DFT results

| crystal | space group | system | method | remark | result | measured |
|---|---|---|---|---|---|---|
| C10H4F2O2S | Pnma | - | vdW-DF3-opt2 | - | computed band gap 3.4 eV | - |
| CaMgTi2O6 | Pmn2_1 | - | r²SCAN | - | lattice constant a 7.493 Å; lattice constant b 5.402 Å; lattice constant c 5.213 Å; density 4.031 g/cm³; mean distance to the nearest neighbour 1.989 Å | - |
| CrP2Se6 | R3 | +1.5% biaxial strain in the (0001) plane | GAM | - | density of states within about 0.2 eV of the Fermi level 0.536 states/eV per atom; spin polarisation near the Fermi level 87.67 %; largest spin moment on one atom 3.079 μB | - |
| Mg2SnTe3 | P-3m1 | - | GGA-PBEsol | without LO-TO splitting | highest zone-center phonon frequency 252 cm⁻¹ | - |
| ScSeTe | P-1 | - | HSE | - | volume 27 Å³ per atom | - |
| Al2Ga3N3As2 | C2 | -1.5% biaxial strain in the (001) plane | r²SCAN | - | volume 14 Å³ per atom | - |
| potassium trichlorocuprate(I) | I4/mmm | - | HSEsol | - | computed band gap 3.0 eV | - |
| TaPd2 | Immm | - | r²SCAN | - | bulk modulus 224 GPa | - |
| niobium dioxide | C2/m | - | MACE-MPA-0 (machine-learned potential) | - | formation energy -2.6 eV per atom | NbO2 (I41/a): formation enthalpy = -799.3 kJ/mol (298 K) |
| W2Ru5 | R-3m | -1.2% biaxial strain in the (0001) plane | HSE | - | density of states within about 0.2 eV of the Fermi level 0.835 states/eV per atom; energy relative to the unstrained cell 8.229 meV/atom; mean in-plane stress, positive in tension -8.018 GPa | - |
| V2CrRh9 | P4/mmm | - | GGA-PBEsol | without LO-TO splitting | highest zone-center phonon frequency 258 cm⁻¹ | - |
| Al2SbAsS6Se2 | P1 | - | r²SCAN | - | mean electron effective mass 0.79 electron masses | - |
| Hf3SnS7Se | P3m1 | - | LDA | - | formation energy -1.4 eV per atom | - |
| V4NiGaC2 | P-6m2 | - | GGA-PBEsol | doubtful: two programs disagree under PBEsol | extinction coefficient at 589 nm 3.493 | - |
| W3S5Se | P3m1 | - | rev-vdW-DF2 | - | formation energy -0.9 eV per atom | - |
| BaSr2CdSb2O | I4mm | - | r²SCAN | - | volume 31 Å³ per atom | - |
| Al7P2AsSb4 | R3m | on the lattice of Ga7P2AsSb4 | GGA-PBEsol | - | hole mass (harmonic mean over directions) 0.243 m_e | - |
| Pb3Hg2S5 | I4/mmm | - | HISS+SOC | - | computed band gap 0.8 eV | - |
| hafnium triselenide | P2_1/m | - | r2SCAN+D3(BJ) | - | volume 23 Å³ per atom | - |
| CrTiSiC3 | P3m1 | on the lattice of WTiSiC3 | WC | - | density of states within about 0.2 eV of the Fermi level 0.335 states/eV per atom; spin polarisation near the Fermi level 49.52 %; largest spin moment on one atom 1.637 μB | - |
| Au5In | P2/m | - | PET-OMat-S (machine-learned potential) | doubtful | bulk modulus 115 GPa | - |
| C54 TiGe2 | Fddd | +1% uniaxial strain along [100] | HSE | - | density of states within about 0.2 eV of the Fermi level 0.268 states/eV per atom; energy relative to the unstrained cell 0.916 meV/atom; uniaxial stress, positive in tension 2.071 GPa | - |
| CoPtNi2Si5 | Imm2 | - | PET-OMat-S (machine-learned potential) | - | volume 14 Å³ per atom | - |
| USSe | Pnma | +1.5% uniaxial strain along [100] | r²SCAN | - | net magnetic moment 0.7 μB per atom | USSe (Pnma): net moment = 0.363 μB/atom (at 2 K, by SQUID magnetometry, on a single crystal) |
| Hf3Ta2Co2 | C2/m | - | GGA-PBEsol | - | density 14.18 g/cm³; mean distance to the nearest neighbour 2.538 Å; lattice constant a 10.75 Å; lattice constant b 3.072 Å; lattice constant c 7.953 Å; β of the conventional cell 115.1 ° | - |
| Na2CeN2 | P-3m1 | - | GGA-PBEsol | - | hole mass (harmonic mean over directions) 1.363 m_e | - |
| Lu6TaO12 | R-3 | -1% biaxial strain in the (0001) plane | r²SCAN | - | density of states within about 0.4 eV of the Fermi level 0.453 states/eV per atom; energy relative to the unstrained cell 3.184 meV/atom; mean in-plane stress, positive in tension -3.580 GPa | - |
| Ta8GaP3 | P422 | - | GAM | - | formation energy -0.7 eV per atom | - |
| lithium aluminum oxide | P6_3/mmc | at 4 GPa | GGA-PBEsol | - | mean electron effective mass 0.48 electron masses | - |
| RbCrS2O8 | P-3 | on the lattice of KCrS2O8 | GGA-PBEsol | doubtful | hole mass (harmonic mean over directions) 8.992 m_e | - |
| Fe6CoSi | P4/mmm | - | SevenNet-0 (machine-learned potential) | - | bulk modulus 105 GPa | - |
| Ta4C3P | R-3m | - | r²SCAN | - | formation energy -0.7 eV per atom | - |